DFT results

Formula  Space group  Case  Method  Remark  top zone-centre optical mode [cm^-1]  experimental value
Cd1 Pb1 Se2  R-3m  -  PET-MAD-S 1.6 (machine-learned potential)  without LO-TO splitting  156  -
Al1 N6 Sc5  P31m  -  PET-OMAD-S (machine-learned potential)  without LO-TO splitting  661  -
Mn2Pt3Ni3  Pmmm  -  MACE-MPA-0 (machine-learned potential)  without LO-TO splitting  236  -
ReAg  Pm-3m  -  GGA-PBE  without LO-TO splitting  192  -
Ni1 O6 Re1 Sr2  Fm-3m  -  SevenNet-l3i5 (machine-learned potential)  without LO-TO splitting  808  -
B2 TaMo  -  -  GGA-PBE  without LO-TO splitting  219  -
ordered Ge0.75Si0.25  P3m1  uniaxial ε_[0001] = -1.5%, ε⊥ = 0  GFN1-xTB (tight binding)  without LO-TO splitting  331  -
gamma-Ge3N4  Fd-3m  -1.5% biaxial strain parallel to (001)  PET-MAD-S 1.6 (machine-learned potential)  without LO-TO splitting  869  unstrained Ge3N4 (Fd-3m): highest zone-centre phonon 856 cm⁻¹ (powder, Raman spectroscopy)
O5 Ti1 W1  I4mm  -  PET-OMAD-S+D3(BJ) (machine-learned potential)  without LO-TO splitting  1023  -
Ru  -  -2.4% biaxial strain parallel to (10-10)  GFN1-xTB (tight binding)  without LO-TO splitting  255  -
trigonal Se  P3221  -1.2% biaxial strain in the (10-10) plane  PBE+D3(BJ)  without LO-TO splitting  207  unstrained Se (trigonal, P3121): highest zone-centre phonon 237 cm⁻¹ (A1 mode, Raman scattering)
3C-SiC  F-43m  -  MACE-MPA-0+D3(BJ) (machine-learned potential)  without LO-TO splitting  762  highest zone-centre phonon 797.5 cm⁻¹ (3C (zinc blende), 292 K, FTIR reflectance)
Br1 Pb1 S2 Sb1  C2/m  uniaxial strain ∥ [100]: +2%  GGA-PBEsol  without LO-TO splitting  288  -
Mo2 Nb3 W2  Fmm2  -  PET-OMat-S (machine-learned potential)  without LO-TO splitting  239  -
B32 LiGa  -  -  PBEsol+D3(BJ)  without LO-TO splitting  392  -
LuScPCl  R3m  -  SevenNet-0 (machine-learned potential)  without LO-TO splitting  300  -